Simulation summary

WC predicts that a rhombohedral Zn-Al compound ZnAl(11-20) slab in R-3m, rhombohedral (7.2 Å film) has a theoretical VBM–CBM gap of 0.0 eV.

PBE gives the Hg_{Li} defect (site 2 of 2) in rhombohedral Li2O6TeZr in R3, rhombohedral (1 in 8) a theoretical largest energy gap near the Fermi level of 2.334 eV and a theoretical electronic gap between occupied and empty levels of 0.000 eV. In experiments on undoped Li2O6TeZr (R3), the band gap is 4.08 eV.

rVV10 gives a sheet of C in Fmmm (2 layers) a work function Φ of 4.3 eV. When C (graphene, P63/mmc) is measured, the work function is 4.6 eV (monolayer).

PBE+D3(BJ) gives the neutral Vac_{P} defect (site 2 of 2) in rhombohedral AsIn2P in R3m, rhombohedral (32-atom cell) a theoretical electronic gap between occupied and empty levels of 0.000 eV.

SevenNet-l3i5+D3(BJ) (machine-learned potential) predicts that tetragonal Al4AsGaP4 in I-4, tetragonal has a bulk modulus of 90 GPa.

r2SCAN+rVV10+SOC gives trigonal Nb2SSe3Te4W2 in P3m1, trigonal (remark: doubtful: it includes the strain energy of another functional's geometry) a formation energy from the elements of -0.5 eV/atom.

LAK predicts that the (110) surface of zinc-blende HgSe in F-43m (20.0 Å film) has an electron affinity (EA) of 5.3 eV.

r2SCAN gives the neutral Hf_{Zr} defect in monoclinic Hf3Zr2N5 (hafnium zirconium nitride) in C2/m, monoclinic (30-atom cell) an average DOS within approximately ±0.4 eV of the Fermi level of 0.311 states/eV per atom.